According to HSE06 hybrid DFT, RbCs₂P (Fm-3m, No. 225) has a V/N of 40.3 Å³/atom.
According to DFT-LDA, NaCl-type YSb has a V/N of 27.8 Å³/atom. In experiments on it, the volume is 29.28 Å³/atom (diffraction).
According to PET-OMat-S (machine-learned potential), Ti₃Mo₂Al (P4/mmm, No. 123) has a V/N of 16.1 Å³/atom.
At the rVV10 level, ZrClBr₂ (Ama2, No. 40) shows a V/N of 29.3 Å³/atom.